Simulation summary

At the DFT-LDA level, RbKZrCl6 (I-4) (remark: doubtful) shows a hole mass (harmonic mean over directions) of 2.224 m_e.
According to LAK, CaCrO4 (Imma) has a hole mass (harmonic mean over directions) of 2.620 m_e.
According to PBEsol+D3(BJ), LaSH (P-6m2) (at 9 GPa) has a hole mass (harmonic mean over directions) of 0.369 m_e.
At the DFT-LDA level, AuNCO (Cmcm) (at 8 GPa) (remark: doubtful) shows a hole mass (harmonic mean over directions) of 0.550 m_e.
At the DFT-LDA level, cubic cesium lead bromide shows a hole mass (harmonic mean over directions) of 0.133 m_e. As measured, CsPbBr3 (Pnma) has a hole mass of 0.24 m_e (single crystal, angle-resolved photoelectron spectroscopy).
According to GLLB-SC, an isolated sheet of PbFI (remark: doubtful) has a hole mass (harmonic mean over directions) of 0.868 m_e.
According to r2SCAN meta-GGA, AuNa2AsS4 (Pmn21) has a hole mass (harmonic mean over directions) of 1.112 m_e.
At the HSE06 hybrid DFT level, Sc2GeO5 (C2/c) (+1% uniaxial strain along [010]) (remark: doubtful) shows a hole mass (harmonic mean over directions) of 2.669 m_e.
According to DFT (PBEsol), Lu3AlO6 (Cmc21) ((100) biaxial strain, ε∥ = +3.6%, ε⊥ = 0) (remark: doubtful) has a hole mass (harmonic mean over directions) of 1.542 m_e.
At the r2SCAN meta-GGA level, Cs2PbF2Br4 (I4/mmm) (remark: doubtful) shows a hole mass (harmonic mean over directions) of 1.105 m_e.
At the MN12-SX level, As (arsenic) (R-3m) shows a hole mass (harmonic mean over directions) of 1.091 m_e. In experiments on As (orthorhombic black-phosphorus type, Cmce), the hole mass is 0.4 m_e (along c, 90 K, NanoARPES).
At the DFT (PBEsol) level, Ca4Hf3O10 (I4/mmm) shows a hole mass (harmonic mean over directions) of 1.349 m_e.
According to vdW-DF-cx, SnH3BrClF (Pnma) has a hole mass (harmonic mean over directions) of 3.344 m_e.
According to r²SCAN+rVV10, PbSnS2 (Amm2) (-1% biaxial strain in the (001) plane) (remark: doubtful) has a hole mass (harmonic mean over directions) of 0.208 m_e.
According to DFT (PBEsol), CuV2O6 (copper metavanadate) (P-1) (uniaxial [001] strain of -1%) (remark: doubtful) has a hole mass (harmonic mean over directions) of 3.985 m_e.
At the TASK level, Rb2Li2ZrTe4 (C222) shows a hole mass (harmonic mean over directions) of 0.700 m_e.
At the DFT (PBEsol) level, Ga2Al3AsSb4 (Cm) (+2% uniaxial strain along [010]) shows a hole mass (harmonic mean over directions) of 0.101 m_e, an energy relative to the unstrained cell of 2.657 meV/atom and a uniaxial stress, positive in tension of 1.550 GPa.
According to N12, Sn3Se5Te (R3) has a hole mass (harmonic mean over directions) of 0.743 m_e.
At the LDA (VWN) level, ScAlO3 (scandium aluminate) (P63/mmc) shows a hole mass (harmonic mean over directions) of 0.833 m_e.
At the DFT (PBEsol) level, Be2AlGaSi2As6 (P1) shows a hole mass (harmonic mean over directions) of 0.248 m_e.
At the MS1 level, C4H5NO3 (P212121) (P = 4 GPa) (remark: doubtful) shows a hole mass (harmonic mean over directions) of 7.653 m_e.
According to DFT (PBEsol), RuP4 (ruthenium tetraphosphide) (C2221) has a hole mass (harmonic mean over directions) of 0.352 m_e, a shear modulus (Hill average) of 111.1 GPa, a Young's modulus (Hill average) of 271.9 GPa, a Poisson's ratio (Hill average) of 0.224 and a longitudinal speed of sound in a polycrystal of 7.978 km/s.
According to PBEsol+D3(BJ), C2H6Hg (P21/c) (P = 0.5 GPa) has a hole mass (harmonic mean over directions) of 1.592 m_e.
At the DFT (PBEsol) level, LaPS (Pnma) (uniaxial [100] strain of -1.5%) (remark: doubtful: the gap is so narrow that the bands may be inverted) shows a hole mass (harmonic mean over directions) of 2.232 m_e.
According to r2SCAN meta-GGA, BaGa4O7 (Pmn21) (+1% biaxial strain parallel to (001)) has a hole mass (harmonic mean over directions) of 1.572 m_e, an energy relative to the unstrained cell of 0.564 meV/atom and a mean in-plane stress, positive in tension of 0.887 GPa.
At the DFT (PBEsol) level, PbCd2SeTe2 (P3m1) shows a hole mass (harmonic mean over directions) of 0.440 m_e.
According to DFT (PBEsol), AgTaO3 (C2/m) has a hole mass (harmonic mean over directions) of 1.285 m_e.
According to r²SCAN+D3(BJ), face-centered cubic argon (remark: doubtful) has a hole mass (harmonic mean over directions) of 2.756 m_e.
According to DFT (PBEsol), SrAg2S2 (I41/amd) (uniaxial [100] strain of +1.5%) has a hole mass (harmonic mean over directions) of 0.418 m_e, an energy relative to the unstrained cell of 0.855 meV/atom and a uniaxial stress, positive in tension of 0.845 GPa.
According to DFT-LDA, rhombohedral LAO (strained +4.5% in shear between [0001] and [11-20]) has a hole mass (harmonic mean over directions) of 1.415 m_e.
At the rVV10 level, C14H18Br2N2Pd (P-1) (P = 4 GPa) (remark: doubtful) shows a hole mass (harmonic mean over directions) of 3.899 m_e.
According to DFT (PBEsol), SrO2 (C2/c) (+0.75% shear strain between [010] and [001]) (remark: doubtful: the differences between the cells may be largely numerical noise or rounding) has a hole mass (harmonic mean over directions) of 1.642 m_e.